First-principles data

| compound | symmetry | system | method | remark | result | experimental value |
|---|---|---|---|---|---|---|
| ZnTe | P6422 | +2.25% uniaxial strain along [0001], other dimensions held | TASK | - | calculated band gap 1.5 eV | unstrained ZnTe (F-43m): band gap = 2.39 eV (2 K) |
| tetragonal Mn1 Nb4 | I4/m, tetragonal | (001) biaxial strain, ε = +1% | HSE06 | without LO-TO splitting | ω_max(Γ) 247 1/cm | - |
| Hf4N4AtBr3 | Fmm2 | - | optB88-vdW | doubtful: it includes the strain energy of another functional's geometry | enthalpy of mixing ΔH_mix from the Pmmn end members HfNAt and HfNBr -1.355 meV atom⁻¹ | - |
| orthorhombic Ge1 Sc3 Se2 | Immm, orthorhombic | - | PBEsol | without LO-TO splitting | ω_max(Γ) 261 1/cm | - |
| Ni2AuSn2 | P3m1 | at 9 GPa | PBEsol | without LO-TO splitting | ω_max(Γ) 270 1/cm | - |
| tetragonal Al4 As1 S3 | I4/mmm, tetragonal | - | PBEsol | without LO-TO splitting | ω_max(Γ) 290 1/cm | - |
| trigonal BaSi₂ | P-3m1, trigonal | [0001], [1-100] shear strain component = +1.8% | PET-MAD-S 1.6 (machine-learned potential) | - | E_strain 1.474 meV atom⁻¹; shearing stress (τ) 0.924 GPa | - |
| Cu | Fm-3m | - | r2SCAN | - | bulk modulus 161 GPa | bulk modulus = 137.3 GPa (fcc, 300 K, resonant ultrasound spectroscopy) |
| orthorhombic Co2 Fe3 Pt1 | Cmmm, orthorhombic | - | PET-OMat-S (machine-learned potential) | - | atomic volume 12 Å3/atom | - |
| monoclinic As1 In1 S3 | C2/m, monoclinic | - | rVV10 | - | wavenumber of the lowest-lying optical phonon at the Brillouin zone centre (negative if imaginary) -104.9 1/cm | - |
| Co2FeSi | Fm-3m | - | SevenNet-0 (machine-learned potential) | - | ΔEf -0.4 eV/atom | formation enthalpy = -154 kJ/mol (powder, 298 K, high-temperature direct synthesis calorimetry) |
| hexagonal Au1 Ca2 P2 Pd1 | P-6m2, hexagonal | - | PBEsol | - | wavenumber of the lowest-lying optical phonon at the Brillouin zone centre (negative if imaginary) 65.36 1/cm; phonon-induced electrical resistivity parallel to the basal plane at 300 K 10.61 μΩ·cm; EPC constant λ 0.250; mean free path of electrons at 300 K 14.93 nm | - |
| trigonal Bi1 O6 Pb1 Pt1 | P312, trigonal | (0001) biaxial strain, ε = +2.4% | r2SCAN | without LO-TO splitting | ω_max(Γ) 554 1/cm | - |
| Fe2BiSbO8 | Immm | +2.4% uniaxial strain along [100], other dimensions held | HSE06 | - | calculated min. direct gap 1.963 eV; highest spin moment of any atom 4.219 Bohr magnetons; E_strain 8.290 meV atom⁻¹; uniaxial stress σ (positive in tension) 9.417 GPa | - |
| rhombohedral ordered Ge₀.₅Si₃.₅C | R3m, rhombohedral | under biaxial strain of -3% in the (0001) plane, other dimensions fixed | OFR2 | - | electronic density of states near the Fermi level (within about 0.2 eV) 0.120 states/eV per atom; E_strain 23.43 meV atom⁻¹; average of the two in-plane principal stresses (tension taken as positive) -7.404 GPa | - |
| In2AlGaS4 | I-42m | - | HSE06 | - | CBM effective mass 0.19 mₑ | - |